First-principles data

Compound  Space group  Case  Theory  Remark  Average volume per atom [Å³ per atom]  observed
SiBr4  C2/c  at 8 GPa  HSE06+D3  -  24.1  SiBr4 (P21/c) at ambient pressure: volume 33.91 Å³/atom (147 K, diffraction)
AgMn3Ti8  P4/mmm  -  HSE12s  -  15.3  -
InLa2Pt4Si3  P-4m2  -  MACE-MPA-0 (machine-learned potential)  -  19.7  -
Ir2O2BrCl3  C2  -  r²SCAN+rVV10  -  18.8  -
niobium monosulfide  P-6m2  +2% biaxial strain in the (10-10) plane  BEEF-vdW  -  16.1  unstrained NbS (P-6m2): volume 15.55 Å³/atom (diffraction)
sulphur  Pnnm  -  r²SCAN+D3(BJ)  -  25.5  volume 26.05 Å³/atom (diffraction)
Bi2Ca2SeSr2  I4/mmm  at 1 GPa  DFT (r2SCAN)  -  35.0  -
ordered Al0.25Ga0.75P0.5As0.5  Cm  at 2 GPa  SevenNet-0 (machine-learned potential)  -  21.6  -
CoTi4Zn3  P4/mmm  -  DFT (r2SCAN)  -  14.6  -
Cu2SnTe3  Imm2  at 2 GPa  PET-OMat-S (machine-learned potential)  -  28.3  -
ordered CaIn1.5Ga0.5B2O7  R3  -  SevenNet-0 (machine-learned potential)  -  15.9  -
hexalithium uranate  R-3m  +3% biaxial strain in the (0001) plane  r²SCAN+D4  -  11.9  unstrained Li6UO6 (R-3m): volume 11.35 Å³/atom (diffraction)
Ca2GaIr4Si3  P-4m2  -  AM05  -  16.7  -
CoNi3  P63/mmc  -  DFT (LDA)  -  10.1  -
AsC2Fe4Se  P-6m2  -  hybrid DFT (HSE06)  doubtful: it relaxed to a cell whose proportions differ from the given one's by over 8%  12.5  -
CuMo3  Pm-3n  -  DFT (r2SCAN)  -  14.6  -